DFT results

InGa3As4 (P-43m) / HSE06@PBE / calculated VBM–CBM gap: 0.8 eV; vs experiment: In0.25Ga0.75As (alloy, F-43m): band gap = 1.18 eV (film, strained on GaAs, optical measurement)
ordered WGe₀.₅Si₁.₅ (#65), neutral W monovacancy (next to 10 Si), cell size N_atoms = 24 / DFT-PBEsol / mean density of states in a window of roughly ±0.4 eV centred on EF: 0.234 states/eV per atom
fcc Ni, (111) surface, 22.3 Å thick film / DFT-PBE / total magnetic moment per atom: 0.6 μB per atom
InTe (#140) / DFT-PBE / average volume per atom: 34 Å3/atom; vs experiment: InTe (Fm-3m): volume = 29.22 Å³/atom (diffraction)
bronze-phase O₂Ti, (110) surface, 10.7 Å thick film / RPBE (remark: doubtful: it includes the strain energy of another functional's geometry) / γ_surf: 0.4 J m⁻²; vs experiment: O2Ti (rutile, P42/mnm): mean surface energy = 2.2 J/m² (surface enthalpy)
ordered Mg₀.₅Zn₀.₅O (#156), O-site N (next to 3 Mg and 1 Zn), 1 in every 18 substituted / DFT-PBE / a-axis length: 3.320 Å / unit cell dimension c: 5.167 Å / average of the 4 shortest interatomic distances from the doping site: 2.029 Å / ΔV_atom/V_atom: 0.450 %
epsilon-Cu₃Sn (#59), (100) surface, 6.4 Å thick film / DFT-PBEsol / average distance from each atom to its closest neighbor: 2.602 Å / z_max − z_min of the slab's atomic positions: 4.770 Å / shortest nearest-neighbor distance: 2.521 Å
GaInO₃ (#155) / DFT (LDA) / enthalpy of formation: -2.0 eV atom⁻¹
ZrSnS4 (P3m1), N substituting for S (site 3 of 8), 1 in 24 / HSE06@PBE (remark: doubtful) / calculated maximum bandgap in the neighbourhood of the Fermi energy: 1.230 eV / total spin magnetic moment of the cell: 1 μB
CaLi₂O₄Si (#121), (100) surface, 12.6 Å thick film / HSE06@PBE / calculated minimum direct energy gap: 5.636 eV
rock-salt AgCl (#225), (001) surface, 16.9 Å thick film / PBE+D3 / valence band maximum below the vacuum level: 5.5 eV; vs experiment: AgCl (Fm-3m): ionisation energy = 6 eV (photoemission threshold)
CdPbSSe (#119) / DFT (LDA) / calculated VBM–CBM gap: 0.0 eV
ordered W₀.₅Mo₀.₅SSe (#187), neutral antisite Se on the S sublattice, 24-atom host supercell, chemical potentials taken from the elemental phases / LAK (remark: doubtful: it includes the strain energy of another functional's geometry) / formation enthalpy: 0.7 eV
IrO₄W (#65) / DFT-PBE / bulk modulus B0: 263 GPa
SSeSi (#156), 2D sheet, 2-layer-thick film / r2SCAN+D3(BJ) / energy of cleavage: 0.3 J m⁻²
CMo (#194), (10-10) surface, 12.6 Å thick film / rVV10 / work function: 4.7 eV; vs experiment: CMo (phase not stated): work function = 3.8 eV
BaPtSb (P-6m2) / DFT-PBEsol / a-axis length: 4.537 Å / unit cell dimension c: 4.883 Å; vs experiment: a = 4.535, c = 4.884 Å
Ni₂Ta, film with its surfaces parallel to the (110) planes, about 11 Å thick, with iron in place of the outermost nickel / DFT-r2SCAN / mean density of states in a window of roughly ±0.2 eV centred on EF: 0.725 states/eV per atom / degree of spin polarisation around EF: -34.27 % / largest atomic spin magnetic moment: 2.508 μB
ordered In₀.₂Ga₀.₈As (#160), (11-20) surface, 4.1 Å thick film / DFT-PBE / valence band maximum below the vacuum level: 5.2 eV
AlGaInSb₃ (#1) / DFT-r2SCAN / a-axis length: 4.431 Å / b lattice parameter: 7.310 Å / unit cell dimension c: 11.73 Å
ordered InAl₀.₅Ga₀.₅S₃ (#146) / DFT-r2SCAN / Hill shear modulus: 32.58 GPa / E_Hill: 87.12 GPa / highest phonon frequency at q = 0 for the cell used in the calculation: 364.8 cm^-1 / mixing energy relative to InGaS₃ and InAlS₃ in the R3c structure: 1.546 meV per atom / Poisson's ratio from the Hill-averaged bulk and shear moduli: 0.337 / longitudinal sound speed in the polycrystalline material: 5.529 km s⁻¹
ordered Ta₀.₇₅Nb₀.₂₅S₁.₇₅Se₀.₂₅ (#156), Se-site Cl, 1 in every 4 substituted / optB88-vdW / mean density of states in a window of roughly ±0.4 eV centred on EF: 0.605 states/eV per atom
Ca₃F₈Pb (#123) / DFT-r2SCAN / calculated maximum bandgap in the neighbourhood of the Fermi energy: 5.080 eV / calculated energy separation between the highest filled and lowest empty states: 5.080 eV
GaS (#166) / HSE06@PBE / calculated minimum direct energy gap: 2.325 eV; vs experiment: GaS (3-layer polytype, R-3m): band gap = 2.55 eV (film, room-temperature photoluminescence)
3R-NbS₂, 2D sheet, 1 ML / rev-vdW-DF2 / energy of cleavage: 0.4 J m⁻²
ZrTiN2 (P-6m2) / DFT-PBEsol / a-axis length: 3.046 Å / unit cell dimension c: 5.252 Å / D_calc: 6.574 g cm⁻³ / average distance from each atom to its closest neighbor: 2.175 Å / shortest nearest-neighbor distance: 2.154 Å
TiSn2SSe5 (Cm), sheet, 2 layers / PBE+D3(BJ) (remark: doubtful) / work function: 5.6 eV
InAl5As6 (P1), neutral Li interstitial, 24-atom cell, from the pure elements / PBE+D3 (remark: doubtful: it includes the strain energy of another functional's geometry) / formation enthalpy: 0.4 eV
AsCuSiZr (#129) / DFT (LDA) / average volume per atom: 15 Å3/atom
BiITe (#156), 2D sheet, 1 ML / HSEsol (remark: doubtful) / CBM depth below vacuum: 3.9 eV
GeO₆Se₂ (#14), (010) surface, 7.0 Å thick film / HSE06@PBE / valence band maximum below the vacuum level: 8.6 eV
BeCdSe₃Zn (#156), (11-20) surface, 4.0 Å thick film / HSE06@PBE / valence band maximum below the vacuum level: 6.6 eV